Computed values

formula & symmetry & case & theory & remark & result & experiment \\
\hline
SrBeAsH & P3m1, no. 156 & - & GW (G₀W₀@r²SCAN) & - & computed band gap 2.46 eV & - \\
SrCaAu2Zn & Imm2, no. 44 & - & PBEsol & - & volume 23.8 Å³/atom & - \\
Zn2GeSiP4 & I-4, no. 82 & - & SevenNet-l3i5 (machine-learned potential) & - & shear modulus (Hill average) 33.15 GPa; Young's modulus (Hill average) 86.31 GPa; elastic constant C11 101.8 GPa; elastic constant C12 58.13 GPa; elastic constant C13 57.41 GPa; elastic constant C33 103.3 GPa & - \\
Si2CN4 & Aea2, no. 41 & - & HISS & - & volume 13.1 Å³/atom & - \\
W2Ru5Cu & Amm2, no. 38 & - & HSE06 & - & computed band gap 0.00 eV & - \\
carobbiite (potassium fluoride) & - & - & HSEsol & - & computed band gap 8.01 eV & band gap 10.7 eV (rocksalt) \\
BaSiTe3 & P-1 & - & PBEsol & - & formation energy -0.72 eV/atom & - \\
LaY2Ga & Pmm2, no. 25 & - & HSE06 & doubtful: it includes the strain energy of another functional's geometry & formation energy -0.21 eV/atom & - \\
CrB-type scandium monosilicide & - & -3% uniaxial strain along [010] & PBEsol & - & computed band gap 0.00 eV & unstrained ScSi (Cmcm): band gap 0 eV (metallic, no gap) \\
titanium dioxide(B) & - & - & r2SCAN & - & formation energy -3.37 eV/atom & TiO2 (phase not stated): formation enthalpy -944.7 kJ/mol (298 K) \\
aluminum niobate & Cmmm, no. 65 & - & SCAN+rVV10 & - & mean electron effective mass 0.91 m_e & - \\
In2Al3P2Sb3 & R3m & on the lattice of In2Al3As2Sb3 & LDA & - & computed band gap 0.00 eV & - \\
B2 ruthenium aluminide & Pm-3m, no. 221 & -3% uniaxial strain along [111] & vdW-DF-cx & - & volume 13.1 Å³/atom & unstrained RuAl (Pm-3m): volume 13.39 Å³/atom (diffraction) \\
MgCd5Te6 & R3 & - & PBEsol & doubtful & static dielectric constant 10.6 & - \\
Rb2AsOF5 & I4mm, no. 107 & +1% biaxial strain in the (110) plane, other dimensions held & r2SCAN & - & lowest optical phonon at the zone centre (negative if imaginary) 53.43 cm⁻¹; mean electronic relative permittivity 2.023; long-wavelength refractive index (mean over directions) 1.422 & - \\
RbFeSe2 & C2/c, no. 15 & +1.6% biaxial strain in the (010) plane, other dimensions held & HSE12s & - & largest spin moment on one atom 3.894 μB & unstrained RbFeSe2 (C2/c): ordered moment 2.66 μB (for Fe, by neutron diffraction) \\